At the PBE+U level, LiNbNiO4 (P4322, no. 95) shows a lattice parameter a of 6.050 Å and a c of 8.593 Å.

According to PET-OMat-S (machine-learned potential), TiSi2C3 (I-4m2) (-1% biaxial strain in the (001) plane) has a total energy per atom referenced to zero strain of 2.327 meV per atom and an avg. in-plane stress (+ = tension) of -3.310 GPa.

According to Tersoff (force field), ordered Ge0.0625Si0.9375 (Amm2, no. 38) ((010)-plane biaxial strain: -1.6%) has a total energy per atom referenced to zero strain of 6.346 meV per atom and an avg. in-plane stress (+ = tension) of -3.255 GPa.

At the GGA-PBE level, Fe2Ni9Pt (P4/mmm, no. 123) shows an electronic DOS in a window of about ±0.4 eV centered on the Fermi energy of 1.092 states/eV per atom, a spin polarisation of the electronic states near the Fermi level of -54.32 % and a largest on-site spin moment of 2.893 μ_B.

At the GGA-PBE level, N8Si5Zr (Pm, no. 6) shows a conduction-band effective mass of 1.15 m0.

At the GW (G0W0 from PBE) level, Cu2InGaO4 (P-3m1) (+1% uniaxial strain along [0001]) shows a calculated VBM–CBM gap of 1.5 eV.

According to GGA-PBE, AuCuSi4Ti2 (P-4m2, no. 115) has an electronic DOS in a window of about ±0.2 eV centered on the Fermi energy of 0.470 states/eV per atom.

According to GGA-PBEsol, B4MoTh (Cmmm, no. 65) has a K_0 of 235 GPa.

According to GGA-PBE, half-Heusler AuLuSn (under 3 GPa) (remark: without LO-TO splitting) has a highest optical phonon frequency at Γ of 144 cm⁻¹.

According to GGA-PBEsol, As2In6PSb3 (P3m1, no. 156) (remark: without LO-TO splitting) has a highest optical phonon frequency at Γ of 296 cm⁻¹.

Experiment gives GeO2 (P3221) a volume of 13.53 Å³/atom (diffraction). At the SevenNet-l3i5 (machine-learned potential) level, α-quartz germanium dioxide (P3221, no. 154) shows a cell volume per atom of 14 Å3/atom.

According to MACE-MPA-0 (machine-learned potential), Co2NiPt2CuAl6 (Pmm2) (+2.4% uniaxial strain along [001]) has a cell volume per atom of 13 Å3/atom.

According to GGA-PBE, a sheet of SnS (tin monosulfide) (-1.5% in-plane biaxial strain) has an electron affinity of 3.1 eV.

At the GGA-PBE level, CrN (P63/mmc) shows an electronic DOS in a window of about ±0.2 eV centered on the Fermi energy of 0.754 states/eV per atom.

At the HSE06@PBE level, AlGa2Sb3 (Imm2, no. 44) shows a calculated VBM–CBM gap of 1.1 eV.

When CaPt2 (MgCu2 type, Fd-3m) at ambient pressure is measured, a = 7.625 Å. According to GGA-PBE, C15 CaPt2 (Fd-3m, no. 227) (under 1.5 GPa) has a lattice parameter a of 7.689 Å, a mass density of 12.57 g/cc, an average distance from each atom to its closest neighbor of 2.875 Å and a Pt-site bond length averaged over the 6 nearest neighbours of 2.719 Å.

At the GGA-PBE level, CrTiHfN3 (P3m1) (+2% biaxial strain in the (0001) plane, other dimensions held) (remark: doubtful) shows a total energy per atom referenced to zero strain of 14.77 meV per atom.

According to r²SCAN, zinc-blende BeS (F-43m) (-1% uniaxial strain along [001]) has a cell volume per atom of 14 Å3/atom.

According to GGA-PBE, luzonite-type In0.25Ga0.75P (P-43m, no. 215) has a calculated lowest direct bandgap of 1.018 eV.

At the PW91 level, Ge5S2Se2Te (R-3m, no. 166) (remark: doubtful: it includes the strain energy of another functional's geometry) shows a formation energy from the elements of -0.2 eV per atom.

Experiment gives Li3Pb (Fm-3m) a volume of 18.69 Å³/atom (diffraction). According to r²SCAN, Li3Pb (Fm-3m, no. 225) has a cell volume per atom of 19 Å3/atom.

According to GGA-PBEsol, Ag5Ca (P6/mmm, no. 191) (in the SrAg5 lattice) has an average distance from each atom to its closest neighbor of 2.876 Å and a Ca-site bond length averaged over the 18 nearest neighbours of 3.497 Å.

At the HSE06@PBE level, a sheet of H2O2Zn shows an ionization potential of 5.6 eV.

At the r²SCAN level, Ge (germanium) shows a calculated lowest direct bandgap of 0.304 eV.